HfWRuC (P6̄m2), on the lattice of HfWAlC
functional: DFT (PBEsol)
density of states within about 0.2 eV of the Fermi energy: 0.522 states/eV per atom

MoCu₂Al (F4̄3m)
functional: AM05
density of states within about 0.2 eV of the Fermi energy: 1.142 states/eV per atom
average Fermi velocity: 1.990 10⁵ m/s
maximum spin magnetic moment on a single atom: 0.004 μB

AlB2-type TaB₂ (P6/mmm), -3.6% uniaxial strain along [11-20], other dimensions held
functional: DFT (r2SCAN)
density of states within about 0.2 eV of the Fermi energy: 0.313 states/eV per atom
average Fermi velocity: 9.231 10⁵ m/s
unscreened plasma energy averaged over polarisation directions: 9.586 eV
ρ × λ (directional average): 5.647 10⁻¹⁶ Ω m²
strain-induced change in total energy: 25.09 meV/atom
uniaxial stress σ (positive in tension): -25.67 GPa

epsilon-ZrH₂ (I4/mmm), -3.6% uniaxial strain along [100]
functional: optB88-vdW
density of states within about 0.2 eV of the Fermi energy: 0.317 states/eV per atom
average Fermi velocity: 3.306 10⁵ m/s
unscreened plasma energy averaged over polarisation directions: 3.354 eV
ρ × λ (directional average): 17.03 10⁻¹⁶ Ω m²
strain-induced change in total energy: 4.796 meV/atom
uniaxial stress σ (positive in tension): -2.939 GPa

Li₅Cd₂ (R3̄m)
functional: DFT (PBEsol)
density of states within about 0.2 eV of the Fermi energy: 0.433 states/eV per atom

LaAuSb₂ (P4/nmm)
functional: DFT (PBEsol)
remark: doubtful: the k-mesh, or the interpolation on it, may be too coarse
density of states within about 0.2 eV of the Fermi energy: 0.297 states/eV per atom

B2 WMo
functional: DFT-LDA
density of states within about 0.2 eV of the Fermi energy: 0.533 states/eV per atom

WTaN2 (P3m1)
functional: DFT (r2SCAN)
density of states within about 0.2 eV of the Fermi energy: 0.743 states/eV per atom
average Fermi velocity: 2.638 10⁵ m/s

Rb (Im-3m), +1.6% biaxial strain in the (001) plane, other dimensions held
functional: DFT (r2SCAN)
density of states within about 0.2 eV of the Fermi energy: 0.833 states/eV per atom
average Fermi velocity: 8.194 10⁵ m/s
unscreened plasma energy averaged over polarisation directions: 3.770 eV
ω_p (basal plane): 3.774 eV
ħω_p,c: 3.763 eV
ρ × λ (directional average): 27.13 10⁻¹⁶ Ω m²
experimental value: unstrained Rb (Im-3m): plasma energy 3.65 eV (from optical plasma edge, core polarisation neglected)

AuTa (P4/mmm), on the lattice of AuCu
functional: SCAN
density of states within about 0.2 eV of the Fermi energy: 0.533 states/eV per atom
average Fermi velocity: 7.336 10⁵ m/s

VSe (P63/mmc), on the lattice of NiSe
functional: DFT (r2SCAN)
density of states within about 0.2 eV of the Fermi energy: 0.316 states/eV per atom
average Fermi velocity: 4.806 10⁵ m/s
spin polarization P close to the Fermi level: 29.36 %
maximum spin magnetic moment on a single atom: 1.850 μB

gamma-ZrH
functional: DFT (PBE)
density of states within about 0.2 eV of the Fermi energy: 0.541 states/eV per atom
average Fermi velocity: 3.117 10⁵ m/s
unscreened plasma energy averaged over polarisation directions: 3.991 eV
ω_p (basal plane): 3.287 eV
ħω_p,c: 5.117 eV
ρ × λ (directional average): 12.86 10⁻¹⁶ Ω m²

B1 TaC, at 16 GPa
functional: DFT (PBE)
density of states within about 0.2 eV of the Fermi energy: 0.298 states/eV per atom
average Fermi velocity: 9.960 10⁵ m/s
unscreened plasma energy averaged over polarisation directions: 8.545 eV
ρ × λ (directional average): 6.764 10⁻¹⁶ Ω m²
experimental value: TaC (Fm-3m) at ambient pressure: plasma energy 7.9 eV (fit to optical phase data)

NbMoCSi (P3m1)
functional: DFT (r2SCAN)
density of states within about 0.2 eV of the Fermi energy: 0.671 states/eV per atom
average Fermi velocity: 2.742 10⁵ m/s
unscreened plasma energy averaged over polarisation directions: 3.502 eV
ω_p (basal plane): 3.444 eV
ħω_p,c: 3.614 eV
ρ × λ (directional average): 12.40 10⁻¹⁶ Ω m²

α-ThSi2-type LaSi2 (I41/amd)
functional: DFT (r2SCAN)
density of states within about 0.2 eV of the Fermi energy: 0.475 states/eV per atom

CuIr (P4/mmm)
functional: optB86b-vdW
density of states within about 0.2 eV of the Fermi energy: 1.568 states/eV per atom
G_Hill: 74.14 GPa
modulus of elasticity (Hill average): 201.6 GPa
stiffness matrix element C12: 196.0 GPa
stiffness matrix element C13: 206.6 GPa
stiffness matrix element C33: 246.0 GPa